At the HSE06@PBE level, corundum-type In2O3 in R-3c, No. 167 shows a calculated minimum direct band gap of 2.633 eV. Experimentally, In2O3 (cubic, Ia-3) has a band gap of 2.8 eV (direct). According to r2SCAN+D3(BJ), beta-Na3PS4 has a volume per atom of 20.5 Å3/atom. Experiment gives Na3PS4 (P-421c) a volume of 21.44 Å³/atom (300 K, diffraction). At the PBE0@PBE level, an isolated sheet of ordered AlTe0.5Se0.5 (+1% in-plane biaxial strain) (remark: doubtful) shows an E_vac − E_CBM of 3.14 eV. At the HSE06@PBE level, trigonal Al3Ga2YN6 in P3m1, No. 156 (ε_biax = +2% in the (11-20) plane) shows a calculated electronic band gap of 3.00 eV.